Calculated properties

With TPSS, we obtain for AlIn (space group No. 123) a volume of 21 Å³/atom.
Experimentally, MoGe2 (Pnma) has a volume of 15.65 Å³/atom (diffraction). With DFT (PBE), we obtain for beta-MoGe2 (space group I4/mmm) a volume of 15 Å³/atom.
Experimentally, PdSb (P63/mmc) has a volume of 20.10 Å³/atom (diffraction). Calculations on sudburyite (PdSb) with PET-OMat-S (machine-learned potential) yield a volume of 21 Å³/atom.
Experimentally, ZnF2 (P42/mnm) has a volume of 11.56 Å³/atom (293 K, diffraction). With DFT (PBEsol), we obtain for rutile ZnF2 (space group P42/mnm) a volume of 12 Å³/atom.
With PET-MAD-S 1.6 (machine-learned potential), we obtain for In$_3$GaSb$_4$ (space group No. 215) a volume of 33 Å³/atom.
In experiments on FeSe (P63/mmc), the volume is 17.06 Å³/atom (diffraction). With CHGNet 0.3.0 (machine-learned potential), we obtain for hexagonal FeSe (space group P63/mmc) a volume of 16 Å³/atom.
With AM05, we obtain for TaW$_6$ (space group No. 139) a volume of 16 Å³/atom.
With PET-OMat-S (machine-learned potential), we obtain for CoNiSi$_4$ (space group No. 12) a volume of 13 Å³/atom.
Measurements on Sb2Se3 (Pnma) find a volume of 26.92 Å³/atom (diffraction). Calculations on orthorhombic Sb$_2$Se$_3$ (space group No. 62) with optB88-vdW yield a volume of 29 Å³/atom.
Calculations on In$_5$P$_3$As$_2$ (space group No. 119) with DFT (PBEsol) yield a volume of 26 Å³/atom.
With DFT (PBE), we obtain for AuAsO$_4$ (space group No. 15) a volume of 17 Å³/atom.
With PET-OMat-S (machine-learned potential), we obtain for MgSi$_2$ (space group No. 166) a volume of 19 Å³/atom.
Calculations on SnPb$_3$Se$_4$ (space group No. 221) with DFT-LDA yield a volume of 27 Å³/atom.
With DFT (PBEsol), we obtain for PbSiGe$_2$ (space group No. 115) a volume of 26 Å³/atom.
Calculations on CrI$_3$ (space group No. 151) with PBE+D3(BJ) yield a volume of 33 Å³/atom.
Calculations on CdZnNF (space group No. 156) with DFT (PBEsol) yield a volume of 15 Å³/atom.
Calculations on MnCoSb$_4$ (space group No. 10) with DFT (PBE) yield a volume of 21 Å³/atom.
Calculations on WMoSe$_2$Te$_2$ (space group No. 31) with PBE+D3(BJ) yield a volume of 23 Å³/atom.
Calculations on ZnCdCu$_2$F$_8$ (space group No. 97) with SevenNet-0 (machine-learned potential) yield a volume of 12 Å³/atom.
With DFT (PBE), we obtain for zinc-blende SiGe (space group F-43m) a volume of 22 Å³/atom.
Calculations on Ca$_4$Si$_5$Ge$_3$ (space group No. 160) with DFT (PBEsol) yield a volume of 23 Å³/atom.
Calculations on Ta4CP3 (space group Pm-3m) with DFT-LDA yield a volume of 14 Å³/atom.
Calculations on La$_4$Pt$_4$BiSb$_3$ (space group No. 215) with DFT (PBEsol) yield a volume of 26 Å³/atom.
Calculations on Li$_8$Na$_4$HgPb$_3$ (space group No. 221) with PET-OMat-S (machine-learned potential) yield a volume of 22 Å³/atom.
Calculations on HfZr$_3$ (space group No. 194) with DFT (PBE) yield a volume of 23 Å³/atom.
Calculations on Zr$_2$SiGe (space group No. 31) with SevenNet-0 (machine-learned potential) yield a volume of 18 Å³/atom.
Measurements on LiCuO (I4/mmm) find a volume of 11.50 Å³/atom (diffraction). Calculations on LiCuO (space group No. 139) with rigid-ion Morse (force field) yield a volume of 12 Å³/atom.
As measured, InSb (F-43m) has a volume of 33.98 Å³/atom (diffraction). With DFT (PBEsol), we obtain for zinc blende InSb (space group No. 216) a volume of 35 Å³/atom.
Experiment gives Cs2PbCl6 (Fm-3m) a volume of 31.57 Å³/atom (diffraction). Calculations on Cs$_2$PbCl$_6$ (space group No. 139) with PET-OMAD-S (machine-learned potential) yield a volume of 32 Å³/atom.
With MACE-MPA-0 (machine-learned potential), we obtain for HfZr$_2$TiO$_8$ (space group No. 111) a volume of 11 Å³/atom.
With Stillinger-Weber (force field), we obtain for Cd$_3$ZnTeSSe$_2$ (space group No. 8) a volume of 27 Å³/atom.
Calculations on zinc blende AlP with DFT (PBEsol) yield a volume of 20 Å³/atom.